r2SCAN+rVV10 run on Ba1 Cs2 Sn1 Te4 [I-42m, #121], (110) face finished: surface energy = 0.26 J/m²
r2SCAN meta-GGA run on Fe3 Re1 Y2 [P63/mmc, #194] finished: bulk modulus = 106 GPa
r2SCAN+rVV10 run on Al1 In1 Nb1 Se5 [P63mc, #186] finished: volume = 24.6 Å³ per atom
r2SCAN+rVV10 run on Rh1 Sb1 Si1 [P1, #1] finished: magnetic moment = 0.00 μB per atom
r2SCAN meta-GGA run on MgInN [P4/nmm] finished: density = 4.69 g/cm³, energy above competing phases = 27 meV/atom, cohesive energy = 3.47 eV/atom, states at Fermi level = 0.12 per eV per atom
r2SCAN+U run on Ba1 Co1 O4 Pt1 [R3, #146] finished: magnetic moment = 0.05 μB per atom
r2SCAN+U run on Cu1 Mn2 O5 Sr1 [P2/c, #13] finished: density = 5.43 g/cm³, energy above competing phases = 40 meV/atom
r2SCAN meta-GGA run on Ti3CdC2 [R-3m] finished: volume = 13.4 Å³ per atom
r2SCAN meta-GGA run on Ca1 Fe1 Mg1 Te3 [Pm, #6] finished: largest atomic moment = 3.30 μB, magnetisation = 0.00 T, lead of parallel spins over the best other order = -46 meV per magnetic atom
r2SCAN meta-GGA run on Pt1 Sc1 [R-3m, #166] finished: volume = 19.3 Å³ per atom; vs experimental value: Pt1 Sc1 (Pm-3m): volume 17.48 Å³/atom (diffraction)
r2SCAN+U+rVV10 run on Fe2 Mn1 O4 [P3m1, #156] finished: bulk modulus = 121 GPa; vs experimental value: Fe2 Mn1 O4 (spinel, Fd-3m): bulk modulus 185 GPa
r2SCAN meta-GGA run on B4 C3 Re2 W3 [P3m1, #156] finished: bulk modulus = 379 GPa
HSE06 hybrid DFT run on Be1 Mo1 O4 [I-4, #82] finished: theoretical least direct gap = 5.69 eV
r2SCAN+rVV10 run on C2 O6 Ti1 [I-42d, #122] finished: volume = 11.9 Å³ per atom
r2SCAN+U run on Fe2 O9 W2 [R-3c, #167] finished: bulk modulus = 191 GPa
r2SCAN+U run on Ca1 Mg1 O4 V2 [R-3m, #166] finished: shear modulus = 101 GPa, Young's modulus = 250 GPa